Compound	Symmetry	Case	Method	Remark	top zone-centre optical mode [cm-1]	experiment
cubic Na3AgO	Pm-3m, cubic	under biaxial strain of -2.4% in the (001) plane	DFT (LDA)	without LO-TO splitting	441	-
wurtzite MgO	-	under biaxial strain of +1.5% in the (11-20) plane	DFT-PBEsol	without LO-TO splitting	520	unstrained MgO (rocksalt, Fm-3m): highest zone-centre phonon = 396 cm⁻¹ (single crystal, 300 K, infrared spectroscopic ellipsometry)
tetragonal In3GaP4	P-4m2, tetragonal	under biaxial strain of -1.6% in the (001) plane	DFT-PBE	without LO-TO splitting	341	-
IrBr3	-	sheet	DFT-PBE	without LO-TO splitting	214	-
orthorhombic Ta2TiCN2	Amm2, orthorhombic	-	PET-MAD-S 1.6 (machine-learned potential)	without LO-TO splitting	760	-
rock-salt AgF	Fm-3m, cubic	uniaxial strain ε = -1.2% along [001]	DFT (LDA)	without LO-TO splitting	236	unstrained AgF (NaCl structure, Fm-3m): zone-centre TO phonon = 5.1 THz
trigonal Hf2CN	P-3m1, trigonal	-	DFT-r2SCAN	without LO-TO splitting	720	-
orthorhombic Rb2S	Pnma, orthorhombic	-	DFT-PBEsol	without LO-TO splitting	190	-
orthorhombic Ge3Si5	Pmm2, orthorhombic	under biaxial strain of +2% in the (001) plane	GFN1-xTB (tight binding)	without LO-TO splitting	423	-
β-TeO3	-	shear strain of +3.38% between the [0001] and [11-20] directions	DFT-PBEsol	without LO-TO splitting	789	-
tetragonal YGaN2	P-4m2, tetragonal	-	SevenNet-l3i5 (machine-learned potential)	without LO-TO splitting	574	-
rock-salt CaSe	-	-	DFT-r2SCAN	without LO-TO splitting	181	highest zone-centre phonon = 168 cm⁻¹ (single crystal, infrared reflection)
tetragonal AlPO4	I-4, tetragonal	uniaxial strain ε = +1.2% along [110]	MACE-MPA-0 (machine-learned potential)	without LO-TO splitting	1087	-
rhombohedral CsScPBr	R3m, rhombohedral	-	DFT-PBE	without LO-TO splitting	286	-
ScCl3	R-3	+3% biaxial strain in the (0001) plane	r2SCAN+rVV10	without LO-TO splitting	341	-
hexagonal WMoO4	P-6m2, hexagonal	+1% axial strain along [1-100] at fixed cross-section	PET-MAD-S 1.6+D3(BJ) (machine-learned potential)	without LO-TO splitting	774	-
CoNiCu	P3m1	-	EAM (force field)	without LO-TO splitting	271	-
Pd2SiGe	Pmc21	-	SevenNet-0 (machine-learned potential)	without LO-TO splitting	304	-
CuAu-I-type Ga2AsSb	-	-	DFT-PBE	without LO-TO splitting	228	-
rutile GeO2	P4_2/mnm, tetragonal	under biaxial strain of +0.5% in the (001) plane	PBE+D3(BJ)-ATM	without LO-TO splitting	796	unstrained GeO2 (rutile-type, P42/mnm): highest zone-centre phonon = 873 cm⁻¹ (300 K, micro-Raman spectroscopy)
rhombohedral SnSi3	R3m, rhombohedral	+1.5% axial strain along [11-20] at fixed cross-section	GFN1-xTB (tight binding)	without LO-TO splitting	450	-
TiSi	Cmmm	-1% uniaxial strain along [001]	PET-OMAD-S (machine-learned potential)	without LO-TO splitting	376	-
hexagonal HgBiO2	P6_3/mmc, hexagonal	-	SevenNet-l3i5 (machine-learned potential)	without LO-TO splitting	390	-
rhombohedral Cd2SSe	R3m, rhombohedral	under biaxial strain of +0.5% in the (0001) plane	PBE+D3	without LO-TO splitting	258	-